Calculated properties

Formula & Symmetry & System & Method & Remark & Result & observed \\
\hline
ordered Y2S0.5Se0.5Te2 & C2/m & P = 4 GPa & PBE+D3(BJ) & - & a-axis lattice constant 19.33 angstrom; b 4.025 angstrom; c 6.972 angstrom; D_calc 6.027 g/cm^3; mean nearest-neighbour distance 2.877 angstrom; mean distance d_avg of the 6 nearest atoms from the Y site 2.892 angstrom & - \\
STO (SrTiO3) & P4mm & - & DFT (PBEsol) & without LO-TO splitting & highest phonon wavenumber at q = 0 (without LO–TO splitting) 543 cm^-1 & SrTiO3 (cubic perovskite, Pm-3m): highest zone-centre phonon = 546.1 cm⁻¹ (single crystal, 300 K, FTIR reflectivity) \\
Au3Be4Cd & R3 & - & MACE-MPA-0 (machine-learned potential) & - & cell volume per atom 13.3 Å^3/atom & - \\
Fe5Ni2Pt3 & P4/mmm & -4.5% equibiaxial strain in (100), other strain components zero & DFT (PBEsol) & - & mean nearest-neighbour distance 2.452 angstrom; shortest Ni–neighbor distance in the first coordination shell 2.387 angstrom; first-shell Ni bond distance (max.) 2.631 angstrom & - \\
ordered Sn0.5Ge1.5SiN4 & Pm & - & SevenNet-0 (machine-learned potential) & - & enthalpy of formation -0.36 eV per atom & - \\
V6NiSi & Pm-3 & - & MACE-MPA-0 (machine-learned potential) & - & G_VRH 75.24 GPa; Young's modulus (Voigt–Reuss–Hill average) 195.8 GPa; C11 272.0 GPa; C12 110.5 GPa; C44 71.78 GPa & - \\
MoN3Zr2 & P-3m1 & - & DFT (PBEsol) & - & theoretical band gap 0.00 eV & - \\
rorisite (CaFCl) & P4/nmm & at 5 GPa & DFT-LDA & - & theoretical minimum direct band gap 5.247 eV & - \\
Sr2Ni6Au3 & R-3c & - & DFT (PBE) & - & total magnetic moment per atom 0.24 Bohr magnetons per atom & - \\
CGe4Si3Sn2 & P3m1 & P = 4 GPa & DFT (PBE) & - & (V − V0)/V0 -5.441 % & - \\
ordered Sn0.5Ge0.5 & Pmma & - & PBE+D3(BJ) & - & cell volume per atom 29.4 Å^3/atom & - \\
calcite-type indium borate & R-3c & - & DFT (PBEsol) & - & lowest optical phonon frequency at Γ (imaginary shown as negative) 148.2 cm^-1 & - \\
iridium oxide (IrO2) & Fm-3m & cell parameters taken from HfO2 & revPBE & - & total magnetic moment per atom 0.00 Bohr magnetons per atom & - \\
GeMnO2 & C2/m & - & rev-vdW-DF2 & - & D_calc 5.428 g/cm^3; mean nearest-neighbour distance 2.055 angstrom; a-axis lattice constant 4.407 angstrom; b 4.251 angstrom; c 10.42 angstrom; angle between the a and c axes of the conventional cell 90.48 degrees & - \\
PtS4Sn & C2/m & under biaxial strain of -2% in the (100) plane & DFT-LDA & - & me* 0.38 mₑ & - \\
PtS4Zr & P2/m & - & rev-vdW-DF2 & - & me* 0.42 mₑ & - \\
Bi2O3 & P-3m1 & - & r2SCAN meta-GGA & - & me* 0.29 mₑ & - \\
As2B3Ga3N4 & P-6m2 & - & rev-vdW-DF2 & - & D_calc 3.854 g/cm^3; mean nearest-neighbour distance 1.915 angstrom; a-axis lattice constant 3.317 angstrom; c 20.23 angstrom; mean distance d_avg of the 3 nearest atoms from the As site 1.915 angstrom & - \\
AlCu & P-1 & +1% uniaxial strain along [001] & r2SCAN+D4 & - & near-Fermi-level density of states (DOS, window half-width ≈ 0.2 eV) 0.204 states/eV per atom & - \\
CMnNb & Pnc2 & - & DFT (PBEsol) & - & lowest optical phonon frequency at Γ (imaginary shown as negative) 97.92 cm^-1 & - \\
CoPt2Ni2Si4 & P3m1 & -0.5% uniaxial strain along [0001] & DFT (PBE) & - & cell volume per atom 14.3 Å^3/atom & - \\
MoN2Nb & P-3m1 & P-3m1 site ordering, fraction of unlike pairs = 25% & r2SCAN meta-GGA & - & near-Fermi-level density of states (DOS, window half-width ≈ 0.4 eV) 0.392 states/eV per atom & - \\
hafnium germanate (HfGeO4) & I-4m2 & - & DFT (PBEsol) & - & lowest optical phonon frequency at Γ (imaginary shown as negative) 141.6 cm^-1; average high-frequency dielectric constant 4.219; zero-frequency electronic refractive index (directional average) 2.054; extraordinary minus ordinary refractive index 0.012 & - \\
Mg6S5Te & P3m1 & - & DFT (PBEsol) & - & D_calc 2.494 g/cm^3; mean nearest-neighbour distance 2.471 angstrom; a-axis lattice constant 4.112 angstrom; c 19.72 angstrom; mean distance d_avg of the 4 nearest atoms from the Mg site 2.506 angstrom & - \\
Br2HgNa & R-3m & - & DFT (PBEsol) & - & cell volume per atom 27.7 Å^3/atom & - \\
N2ScY & C2 & - & DFT (PBE) & without LO-TO splitting & highest phonon wavenumber at q = 0 (without LO–TO splitting) 594 cm^-1 & - \\
ordered W0.75Mo0.25Se1.5Te0.5 & P3m1 & under biaxial strain of +1.5% in the (0001) plane & DFT-LDA & - & theoretical minimum direct band gap 1.045 eV & - \\
1T-palladium ditelluride & - & - & PET-MAD-S 1.6 (machine-learned potential) & - & cell volume per atom 25.3 Å^3/atom & volume = 23.90 Å³/atom (113 K, diffraction) \\
Ruddlesden–Popper Li2O7SrTa2 & I4/mmm & +2.4% equibiaxial strain in (001), other strain components zero & DFT (PBE) & - & E_strained − E_unstrained 17.26 meV/atom; average in-plane stress (σxx + σyy)/2 (tensile > 0) 8.908 GPa & - \\
Bi3Cu9Mn2 & Amm2 & - & DFT (PBE) & - & a-axis lattice constant 4.237 angstrom; b 19.37 angstrom; c 5.616 angstrom & - \\
CCrTi & R3m & - & WC & - & near-Fermi-level density of states (DOS, window half-width ≈ 0.2 eV) 0.828 states/eV per atom; mean magnitude of the group velocity on the Fermi surface 2.384 10⁵ m/s & - \\
Bi2Pd3Se2 & C2/m & under biaxial strain of +2% in the (100) plane & PET-OMat-S (machine-learned potential) & - & E_strained − E_unstrained 3.895 meV/atom; average in-plane stress (σxx + σyy)/2 (tensile > 0) 1.339 GPa & - \\